Calculated properties

Cu3SrBa2O7 (Pmmm), (112) slab | r2SCAN meta-GGA | surface energy σ: 0.92 J/m^2
Pd3B (P6322) | r2SCAN meta-GGA | volume per atom: 13.3 Å^3/atom; vs measured: Pd3B (Pnma): volume 12.49 Å³/atom (diffraction)
YGdBaSiTe2 (P3m1) | r2SCAN meta-GGA | volume per atom: 32.4 Å^3/atom
Ni3Pd4Ag (P4/mmm), (103) surface | r2SCAN meta-GGA | work function: 4.62 eV
SnCuV2 (P4/nmm) | r2SCAN meta-GGA | site magnetic moment (max.): 2.27 μB | magnetic polarization J: 0.00 T | magnitude of the spin polarization at the Fermi level: 0.00 %
HgCu2SiTe4 (Pmn21), NM calculation | r2SCAN+rVV10 | enthalpy of formation: -0.12 eV atom⁻¹
TiSr2SiO6 (Ima2) | the learned potential PET-MAD, at its own relaxed structure and not DFT's | MLIP-relaxed volume: 14.06 Å^3/atom | formation energy from a machine learning potential at its own optimized geometries: -3.284 eV atom⁻¹ | MLIP energy above competing phases (MLIP-relaxed structures): 96 meV per atom
Rh4MnY2B4 (Fmmm) | r2SCAN meta-GGA | shear modulus G: 95 GPa | Young modulus: 241 GPa
Ru3O4 (C2221) | r2SCAN meta-GGA | volume per atom: 10.9 Å^3/atom
CaSiP2 (I-42d) | r2SCAN meta-GGA | volume per atom: 21.6 Å^3/atom
In2PdSiSe6 (P-3m1) | r2SCAN+rVV10 | volume per atom: 24.6 Å^3/atom
MnAuF3 (P1) | r2SCAN+U | decomposition energy ΔEd (compound minus competing phases): 49 meV per atom | total DOS at the Fermi energy: 0.12 per eV per atom
Mo4Mg15O21 (P63/mcm) | r2SCAN+U | enthalpy of formation: -2.72 eV atom⁻¹
MnInO5As (P1) | r2SCAN+U+rVV10 | net magnetic moment μ: 0.00 μB/atom
Ti9C2O4 (P-3c1) | r2SCAN meta-GGA | B0: 213 GPa
ZrAgNS (Pmn21) | r2SCAN meta-GGA | B0: 103 GPa
CoSb2Te5 (R-3m) | r2SCAN+rVV10 | enthalpy of formation: -0.08 eV atom⁻¹
Ti3AuSb5 (P21/m) | r2SCAN+rVV10 | net magnetic moment μ: 0.00 μB/atom
Bi2TlK2F10 (P21/c) | r2SCAN meta-GGA | enthalpy of formation: -2.61 eV atom⁻¹
Be23Si5N22 (Pmm2) | r2SCAN meta-GGA | B0: 239 GPa
VP (P63/mmc) | r2SCAN+rVV10 | net magnetic moment μ: 0.00 μB/atom
SnAlAsO4 (Pnnm), NM calculation | r2SCAN+rVV10 | volume per atom: 13.0 Å^3/atom
SnCo (P4/nmm) | r2SCAN meta-GGA | volume per atom: 18.7 Å^3/atom
ZnPd2Ni (I4/mmm), (101) slab | r2SCAN meta-GGA | work function: 4.49 eV
GaIn2Mg (R3m) | r2SCAN meta-GGA | density: 5.46 g/cc | decomposition energy ΔEd (compound minus competing phases): 18 meV per atom | cohesive energy Ec: 2.43 eV atom⁻¹ | total DOS at the Fermi energy: 0.24 per eV per atom
delafossite TaCuN2 (R-3m) | r2SCAN meta-GGA | net magnetic moment μ: 0.00 μB/atom
CoBiYO6 (P4/nmm) | r2SCAN+U+rVV10 | site magnetic moment (max.): 2.16 μB | magnetic polarization J: 0.16 T | magnitude of the spin polarization at the Fermi level: 76 % | ferromagnetic stabilization energy relative to the lowest competing magnetic order: -26 meV per magnetic atom
Mn5SiO12 (C2/m) | r2SCAN+U | density: 5.07 g/cc | decomposition energy ΔEd (compound minus competing phases): 31 meV per atom
Be4CuO5 (Imma) | r2SCAN+U | calculated band-gap energy: 1.80 eV
W2TiO7 (P-1) | r2SCAN+U+rVV10 | enthalpy of formation: -2.46 eV atom⁻¹
ArSe2 (P21) | r2SCAN+rVV10 | enthalpy of formation: -0.03 eV atom⁻¹
Nb3N4 (P-3) | r2SCAN meta-GGA | volume per atom: 11.4 Å^3/atom